| Formula | Symmetry | Case | Functional | Mean atomic volume [Å³ per atom] | experimental value |
|---|---|---|---|---|---|
| SrLuPt2Ga2 | No. 164 | - | r²SCAN | 21.4 | - |
| Mg4SSeTe2 | No. 156 | - | GGA-PBEsol | 28.6 | - |
| ordered Al0.5In0.5O | No. 107 | uniaxial strain ∥ [110]: -1% | MACE-MPA-0 (machine-learned potential) | 15.4 | - |
| germanium monotelluride | No. 63 | - | PET-MAD-S 1.6 (machine-learned potential) | 27.1 | GeTe (Fm-3m): volume 27.16 Å³/atom (diffraction) |